Calculated properties

Sr2Pd3ZnSi4 [P-4m2] by LAK -> density of states N(E) averaged over approximately E_F ± 0.4 eV 0.390 states/eV per atom
NaN3 (sodium azide) [R-3m], O_{N} (4-fold site), 1 in 39 by GGA-PBEsol -> total magnetization of the cell 1 Bohr magnetons, highest spin moment of any atom 0.235 Bohr magnetons
β-magnesium molybdate, Ga_{Mg} (site 2 of 2), 12.5% Ga by GGA-PBEsol (remark: doubtful: the moment doesn't fit the electron count, so bands are partly filled on this k-mesh) -> calculated largest gap near E_F 3.381 eV, calculated occupied-unoccupied gap 0.000 eV; vs measured: undoped MgMoO4 (C2/m): band gap 4.97 eV (single crystal, optical absorption edge)
Y5P4Sb (11-20) [R-3m], 4.0 Å film by r2SCAN meta-GGA -> specific surface energy 1.19 J/m2
As2Se3 (arsenic triselenide) [C2/m], Re_{As} (6-fold site), 1 in 12 by rVV10 -> total magnetization of the cell 2 Bohr magnetons, highest spin moment of any atom 1.216 Bohr magnetons
Ag2SiS3 (1 0 0) [Cmc21], 17.1 Å film by r2SCAN meta-GGA -> ionization potential 5.92 eV
Y2Cu2O5 (1 0 0) [C2/m], 22.9 Å film by DFT-LDA -> work function 5.41 eV
Cu3Al [P3m1] by HSE06 hybrid DFT -> density of states N(E) averaged over approximately E_F ± 0.2 eV 0.240 states/eV per atom